Calculated properties

According to SevenNet-0 (machine-learned potential), SnGeSi10 (space group Cm) (-1.2% biaxial strain in the (001) plane) has a volume of 21.2 Å³/atom.
According to PBE+D3(BJ), TiZrS2Se2 (space group P3m1, no. 156) ((0001) biaxial strain, ε = -3%) has an energy relative to the unstrained cell of 17.20 meV/atom and a mean in-plane stress, positive in tension of -4.297 GPa.
According to DFT (PBE), TaMnCoAl (space group F-43m) has a Poisson's ratio (Hill average) of 0.256, a longitudinal speed of sound in a polycrystal of 6.067 km/s, a transverse speed of sound in a polycrystal of 3.473 km/s and an elastic Debye temperature of 487.4 K.
At the DFT (r2SCAN) level, TiZrPb2O6 (space group P4/mmm, no. 123) shows a volume of 13.3 Å³/atom.
At the DFT (r2SCAN) level, Ni3Co2Si10 (space group I4/mmm, no. 139) ((001) biaxial strain, ε = -1.5%) shows a density of states within about 0.4 eV of the Fermi level of 0.168 states/eV per atom, an energy relative to the unstrained cell of 4.464 meV/atom and a mean in-plane stress, positive in tension of -3.805 GPa.
At the DFT-LDA level, AsSbSTe2 (space group R3m, no. 160) (under 1 GPa pressure) shows a volume of 25.1 Å³/atom.
At the PET-MAD-S 1.6 (machine-learned potential) level, Zn3Cd3S5Se (space group Pmm2, no. 25) (remark: without LO-TO splitting) shows a top optical phonon of 282 cm-1.
According to BLYP, WO3 (space group P-421m, no. 113) ((001)-plane biaxial strain: +2.4%, cell clamped out of plane) (remark: doubtful) has a hole mass (harmonic mean over directions) of 1.822 m_e.
At the revPBE level, GaIn3N4 (space group Pm, no. 6) (remark: doubtful: the gap is so narrow that the bands may be crossed or inverted) shows a calculated smallest direct gap of 0.096 eV.
According to DFT-LDA, a sheet of GeSb2Se4 (remark: doubtful: the gap is so narrow that the bands may be crossed or inverted) has a calculated smallest direct gap of 0.433 eV.
According to DFT (PBEsol), VNbTi2N4 (space group C2/m, no. 12) ((001) biaxial strain, ε = +3.6%) has a density of states within about 0.2 eV of the Fermi level of 0.490 states/eV per atom, an energy relative to the unstrained cell of 43.74 meV/atom and a mean in-plane stress, positive in tension of 19.71 GPa.
According to Tersoff (force field), zinc blende GaAs (uniaxial strain ε = -2% along [001]) has a lowest optical phonon at the zone centre (negative if imaginary) of 349.0 cm⁻¹.
According to DFT (r2SCAN), Ti7C3N4 (space group R3m, no. 160) has a lattice constant a of 3.020 Å, a lattice constant c of 51.88 Å, a density of 5.192 g/cm³, a mean distance to the nearest neighbour of 2.125 Å, a shortest distance from Ti to its first shell of neighbours of 2.110 Å and a longest distance from Ti to its first shell of neighbours of 2.168 Å.
According to SevenNet-0 (machine-learned potential), RuNiCu (space group P3m1) has a bulk modulus of 163 GPa.
At the DFT (PBE) level, TiZrO4 (space group Cmmm, no. 65) (uniaxial strain ε = -1.5% along [001]) shows a lowest optical phonon at the zone centre (negative if imaginary) of -183.4 cm⁻¹.
According to DFT (r2SCAN), CdHg2AgY4 (space group R-3m, no. 166) has a calculated band gap of 0.00 eV.
According to DFT (r2SCAN), AgCuCs6O2 (space group P-6m2, no. 187) ((0001) biaxial strain, ε = -1.5%) has a lattice constant a of 7.921 Å, a lattice constant c of 7.200 Å, a density of 4.249 g/cm³, a mean distance to the nearest neighbour of 3.049 Å, a shortest distance from O to its first shell of neighbours of 2.821 Å and a longest distance from O to its first shell of neighbours of 2.821 Å.
At the DFT (PBEsol) level, gamma-CuTi ((110)-plane biaxial strain: +1.5%, cell clamped out of plane) shows a mean distance to the nearest neighbour of 2.576 Å, a shortest distance from Ti to its first shell of neighbours of 2.619 Å and a longest distance from Ti to its first shell of neighbours of 3.176 Å.
Measurements on ZrCl4 (P2/c) at ambient pressure find a volume of 27.82 Å³/atom (diffraction). At the r2SCAN+D3(BJ) level, ZrCl4 (space group P2/c, no. 13) (under 6 GPa pressure) shows a volume of 22.2 Å³/atom.
According to DFT (PBEsol), SnInAg2 (space group P3m1, no. 156) ((0001) biaxial strain, ε = -1%) has a volume of 20.7 Å³/atom.
At the DFT (PBEsol) level, Co3Ti3Si2Ge (space group P-6, no. 174) ((0001)-plane biaxial strain: +2%, cell clamped out of plane) shows a density of states within about 0.2 eV of the Fermi level of 0.849 states/eV per atom, a spin polarisation near the Fermi level of 6.51 %, a largest spin moment on one atom of 0.215 μB, an energy relative to the unstrained cell of 12.98 meV/atom and a mean in-plane stress, positive in tension of 7.700 GPa.
At the HSE06@PBE level, Sn2SSe (space group Pmn21) shows a calculated band gap of 1.00 eV.
In the lab, FeSb2S4 (Pnma) shows a = 11.385, b = 3.765, c = 14.147 Å (orthorhombic berthierite, Pnma setting, powder XRD, on the paper's own axes) and a density of 4.66 g/cm³ (berthierite, calculated from cell data, X-ray cell). According to DFT (PBEsol), FeSb2S4 (space group Pnma) (remark: doubtful) has a lattice constant a of 11.00 Å, a lattice constant b of 3.592 Å, a lattice constant c of 13.39 Å, a density of 5.365 g/cm³, a mean distance to the nearest neighbour of 2.329 Å and a shortest distance from Fe to its first shell of neighbours of 2.177 Å.
According to GFN1-xTB (tight binding), a nanosheet of Pt2TiS2Se4 (uniaxial strain of -1% parallel to the shortest primitive vector) (remark: doubtful) has a mean electron mass of 5.66 m_e.